Sc₄PdPt₂Ga intermetallic (R3̄m, #166) (+1.5% [0001] uniaxial strain, lateral dimensions fixed) was studied in HISS, where its density of states within about 0.2 eV of the Fermi energy equals 0.459 states/eV per atom.

Within optB88-vdW, V₇Co intermetallic (Pm3̄, #200) (constrained to the Ta₇Co lattice) is found to have a density of states within about 0.2 eV of the Fermi energy of 1.800 states/eV per atom.

ScTe (scandium monotelluride) (P6₃/mmc, #194) ((101̄0) in-plane biaxial strain of -0.75%) was studied in rSCAN, where its density of states within about 0.2 eV of the Fermi energy equals 0.577 states/eV per atom.

Ta₂W₃ intermetallic (R3̄m, #166) (-1.5% [0001] uniaxial strain) was studied in PBEsol, where its density of states within about 0.2 eV of the Fermi energy equals 0.501 states/eV per atom, its ΔE vs. the undeformed cell equals 3.797 meV/atom and its uniaxial tensile stress (negative in compression) equals -4.660 GPa.

Fe₅Ir₄ intermetallic (I4/mmm, #139) (+3.6% shear, axes [110] and [001]) was studied in LDA (remark: not the ground state), where its density of states within about 0.2 eV of the Fermi energy equals 1.417 states/eV per atom, its spin polarization near EF equals 2.01 % and its highest spin moment of any atom equals 1.621 Bohr magnetons.

Within PBEsol, Pd₂AuIn₄ intermetallic (C2/m, #12) is found to have a density of states within about 0.2 eV of the Fermi energy of 0.401 states/eV per atom.

U₂O₂Cl₅ (Cmmm, #65) was studied in TASK (remark: doubtful), where its density of states within about 0.2 eV of the Fermi energy equals 0.568 states/eV per atom and its spin polarization near EF equals 100 %.

Within GFN1-xTB (tight binding), Ge₄Si₃C (R3m, #160) ((112̄0) in-plane biaxial strain of -1.5%) is found to have a density of states within about 0.2 eV of the Fermi energy of 0.110 states/eV per atom, a ΔE vs. the undeformed cell of 3.485 meV/atom and an average of the two in-plane principal stresses (tension taken as positive) of -1.982 GPa.

CoPd2PtTe6 (R-3) (at 1.5 GPa) was studied in HSE12s, where its density of states within about 0.2 eV of the Fermi energy equals 0.332 states/eV per atom.

TaVAu₄Ni₂ intermetallic (C222, #21) was studied in r²SCAN, where its density of states within about 0.2 eV of the Fermi energy equals 0.592 states/eV per atom, its spin polarization near EF equals 35.95 % and its highest spin moment of any atom equals 2.258 Bohr magnetons.

WNiRu intermetallic (Cmmm, #65) was studied in LDA, where its density of states within about 0.2 eV of the Fermi energy equals 1.065 states/eV per atom.

Within PBEsol, Co (R-3m) is found to have a density of states within about 0.2 eV of the Fermi energy of 0.938 states/eV per atom, a Fermi-surface average of vF of 3.326 10⁵ m/s, a spin polarization near EF of -66.36 %, an arithmetic mean of the Voigt and Reuss shear moduli of 113.3 GPa, a polycrystalline Young's modulus (Hill) of 294.6 GPa and an elastic constant C11 of 405.9 GPa. In experiments on Co (P63/mmc), the shear modulus is 75 GPa. In experiments on Co (hcp, P63/mmc), the Young's modulus is 206 GPa.

Fe₇Pt intermetallic (Cmmm, #65) ((010) in-plane biaxial strain of +2%) was studied in SCAN, where its density of states within about 0.2 eV of the Fermi energy equals 0.738 states/eV per atom, its spin polarization near EF equals -58.88 % and its highest spin moment of any atom equals 2.873 Bohr magnetons.

Sb₂Ga₃P₄As (R3m, #160) was studied in mBEEF, where its density of states within about 0.2 eV of the Fermi energy equals 0.307 states/eV per atom.

Within TASK, V₃Co intermetallic (Pm3̄n, #223) is found to have a density of states within about 0.2 eV of the Fermi energy of 0.591 states/eV per atom.

Within r²SCAN, CuAg₅Sn₂ intermetallic (Pm, #6) (-1.5% [001] uniaxial strain, lateral dimensions fixed) is found to have a density of states within about 0.2 eV of the Fermi energy of 0.252 states/eV per atom.

Within LDA (VWN), SnTe₃ (tin telluride) (P4/mmm, #123) (remark: doubtful) is found to have a density of states within about 0.2 eV of the Fermi energy of 0.528 states/eV per atom and a Fermi-surface average of vF of 9.113 10⁵ m/s.

Within HSE06, Hf₂CoPd₃Ge₃ (hafnium cobalt palladium germanide) (Amm2, #38) (constrained to the Ti₂CoPd₃Ge₃ lattice) is found to have a density of states within about 0.2 eV of the Fermi energy of 0.382 states/eV per atom, a spin polarization near EF of 2.27 % and a highest spin moment of any atom of 2.035 Bohr magnetons.

Within optPBE-vdW, ZrMoS₂Te₂ (P6̄m2, #187) (constrained to the TiMoS₂Te₂ lattice) is found to have a density of states within about 0.2 eV of the Fermi energy of 0.730 states/eV per atom.

Within LAK, Au₅Li₄ intermetallic (I4/mmm, #139) (remark: doubtful) is found to have a density of states within about 0.2 eV of the Fermi energy of 0.329 states/eV per atom.

Within PBEsol, Ag5Sn4 (I4/mmm) is found to have a density of states within about 0.2 eV of the Fermi energy of 0.346 states/eV per atom.

Within r²SCAN+SOC, 1T-palladium diselenide is found to have a density of states within about 0.2 eV of the Fermi energy of 0.375 states/eV per atom and a Fermi-surface average of vF of 4.930 10⁵ m/s.

Within LDA, NiPt₂Cu₃ intermetallic (Pmmm, #47) is found to have a density of states within about 0.2 eV of the Fermi energy of 0.883 states/eV per atom, a spin polarization near EF of -24.54 % and a highest spin moment of any atom of 0.508 Bohr magnetons.

L10 iron palladium (P4/mmm, #123) was studied in vdW-DF-cx, where its density of states within about 0.2 eV of the Fermi energy equals 0.647 states/eV per atom, its Fermi-surface average of vF equals 4.588 10⁵ m/s, its spin polarization near EF equals -58.75 %, its highest spin moment of any atom equals 2.854 Bohr magnetons and its energy relative to the CsCl-type phase equals -137.2 meV/atom. Experimentally, FePd (P4/mmm) has an ordered moment of 3.01 μB (for Fe, extrapolated from room temperature to 0 K, by neutron diffraction).